Calculated properties

PBEsol run on rock salt SeY, uniaxial [001] strain of +0.8% finished: volume = 23.1 Å³/atom; vs experimental value: unstrained SeY (Fm-3m): volume 23.19 Å³/atom (diffraction)
LDA run on GaIrMgNi (space group No. 216) finished: volume = 13.0 Å³/atom
rev-vdW-DF2 run on SnC (space group Imm2) finished: volume = 16.1 Å³/atom
r²SCAN run on FeIr2PdTi2Tl2 (space group No. 115) finished: volume = 15.8 Å³/atom